CoCuIr4O8 (F-43m) | RPBE | magnetic moment: 0.23 μ_B/atom
hcp Co (P63/mmc), -1% uniaxial strain along [0001] | DFT (PBEsol) | magnetic moment: 1.56 μ_B/atom [measured: unstrained Co (P63/mmc): saturation moment per atom = 1.72 μB (from saturation magnetisation)]
MnCo3 (P4/mmm), -2% biaxial strain in the (001) plane | revPBE | magnetic moment: 2.15 μ_B/atom [measured: unstrained Co0.75Mn0.25 (alloy, Fm-3m): saturation moment per atom = 0.5 μB (magnetisation)]
Ni7Pd (Fm-3m) | DFT (PBE) | magnetic moment: 0.62 μ_B/atom
Mn2P2S3Se3 (Cm), -1% biaxial strain in the (001) plane | rev-vdW-DF2 | magnetic moment: 0.00 μ_B/atom
NaCeO2 (I4_1/amd) | WC | magnetic moment: 0.25 μ_B/atom
B2 iron monoaluminide | DFT-LDA | magnetic moment: 0.35 μ_B/atom
NiFe (Pm-3m) | MS2 | magnetic moment: 1.77 μ_B/atom [measured: Fe0.5Ni0.5 (alloy, Fm-3m): saturation moment per atom = 1.65 μB (magnetisation)]
fcc nickel | DFT-LDA | magnetic moment: 0.58 μ_B/atom [measured: saturation moment per atom = 0.6 μB (bulk value)]
FeVBO4 (Pnma) | PBE+U | magnetic moment: 0.29 μ_B/atom
CrAsSe4, 2D form, +3% in-plane biaxial strain | DFT (PBEsol) | magnetic moment: 0.34 μ_B/atom
PrTiO3 (R-3c), +2% biaxial strain in the (0001) plane | DFT (PBE) | magnetic moment: 0.52 μ_B/atom [measured: unstrained PrTiO3 (phase not stated): saturation moment per atom = 0.1 μB (4.2 K, net moment of non-collinear magnetic structure, magnetization)]
iron distannide (P4/mmm) | DFT (PBE) | magnetic moment: 0.56 μ_B/atom
TiVO4 (I-4m2), input structure in space group I-4m2 | SCAN | magnetic moment: 0.17 μ_B/atom
FePtPdNi (Pmmm), +1% strain applied along the [010] axis | DFT-LDA | magnetic moment: 1.15 μ_B/atom
BaMnOF4 (Fdd2) | DFT (r2SCAN) | magnetic moment: 0.43 μ_B/atom
lacunar spinel Mo4GaSe8, +2.4% biaxial (110) strain at constant perpendicular cell length | DFT (PBEsol) | magnetic moment: 0.07 μ_B/atom
D023 MnPd3 (I4/mmm) | WC | magnetic moment: 1.16 μ_B/atom
Co2PdNi (Pmmm) | DFT-LDA | magnetic moment: 1.18 μ_B/atom
TiVO3 (R-3), +2% biaxial (0001) strain at constant perpendicular cell length | DFT (PBE) (remark: not the ground state) | magnetic moment: 0.30 μ_B/atom
MnFe2Pd4Ni5 (Pmm2) | vdW-DF-C09 | magnetic moment: 1.17 μ_B/atom
V2CO (P4/mmm) | DFT (PBE) (remark: not the ground state) | magnetic moment: 0.15 μ_B/atom
Mg2Mo2FeO8 (Cmce) | PBE+U | magnetic moment: 0.15 μ_B/atom
KAuFeF5 (Imma) | PBE+U | magnetic moment: 0.00 μ_B/atom
Fe2CoNi (Fm-3m), at 6 GPa | DFT-LDA | magnetic moment: 1.85 μ_B/atom
TaMoIrCo5 (Amm2) | DFT (PBE) | magnetic moment: 0.22 μ_B/atom
FeNi2 (Cmmm) | DFT (PBE) | magnetic moment: 1.34 μ_B/atom [measured: FeNi2 (alloy, Fm-3m): saturation moment per atom = 1.444 μB (2 K, SQUID)]
Mn2PI (Cm), uniaxial strain ∥ [100]: -3%, transverse dimensions constant | DFT (PBE) | magnetic moment: 0.00 μ_B/atom
TiAg (Pm-3m), on the lattice of MgAg | DFT (PBEsol) | magnetic moment: 0.52 μ_B/atom
NiAs-type manganese antimonide (P6_3/mmc) | DFT (r2SCAN) | magnetic moment: 1.87 μ_B/atom [measured: saturation moment per atom = 1.75 μB (NiAs type, extrapolated to 0 K)]
NiPt (P-6m2), +1.2% strain applied along the [0001] axis | DFT-LDA | magnetic moment: 0.51 μ_B/atom [measured: unstrained Ni0.5Pt0.5 (alloy, Fm-3m): saturation moment per atom = 0.22 μB (average moment per atom)]
MnFe2Si (Fm-3m) | DFT (r2SCAN) (remark: not the ground state) | magnetic moment: 1.37 μ_B/atom [measured: saturation moment per atom = 0.6 μB (L2_1, 5 K, bulk, prepared at 900 C)]